Computed values

ω-Ta by PBE => V/N 18.7 A^3/atom; vs measured: Ta (P-421m): volume 18.34 Å³/atom (diffraction)
Bi2S3 in R-3m, +1.5% biaxial strain in the (0001) plane by r2SCAN+D3(BJ) => softest optical mode frequency at q = 0 (negative if unstable) 40.24 1/cm
Hf₅ZrN₆ in P2/m, (001) in-plane biaxial strain of +1% by r2SCAN => maximum distance from Zr to its first-shell neighbors 2.321 angstrom, ε⊥ (normal to the (001) plane) -0.803 %
KLiTa2O6 in R3 by SevenNet-l3i5 (machine-learned potential) => enthalpy of formation -2.66 eV atom⁻¹
BiSbSe₃ in Pnma by r2SCAN+D4 => theoretical VBM–CBM gap 0.93 eV
vacancy-ordered double perovskite Cs₂TeCl₆ in Fm3̄m by PBEsol => softest optical mode frequency at q = 0 (negative if unstable) 43.19 1/cm
TaNbP₂O₁₀ in Pm by PBEsol => enthalpy of formation -2.23 eV atom⁻¹
Mn₂PtNi in Pmmm by vdW-DF-cx => enthalpy of formation -0.08 eV atom⁻¹
CaCu5-type YCu₅, (0001) in-plane biaxial strain of -1.5% by PET-OMat-S (machine-learned potential) => strain energy 3.803 meV per atom, average of the two in-plane principal stresses (tension taken as positive) -2.824 GPa
Ta2Te5 in I4/mmm by MACE-MPA-0 (machine-learned potential) => enthalpy of formation 0.16 eV atom⁻¹
Ag₃Cu₂NiSn₂ in Pmm2 by PBEsol => V/N 15.8 A^3/atom
Pb₂ZrTiO₆ in P4mm by r2SCAN (remark: doubtful: it includes the strain energy of another functional's geometry) => energy relative to the Amm2 phase -12.45 meV per atom
As2O2ClBr, sheet by PBEsol+D3 => ionization potential 6.85 eV
Al2CoCu in P4/mmm by MACE-MPA-0 (machine-learned potential) => V/N 12.3 A^3/atom
Ta₃AlC₂ in P6₃/mmc, uniaxial ε_[0001] = +2%, ε⊥ = 0 by PBE => D(E) averaged from about 0.4 eV below to about 0.4 eV above EF 0.190 states/eV per atom
tetragonal CaMnO₃ by vdW-DF-cx (remark: doubtful) => average electron effective mass 0.38 m_0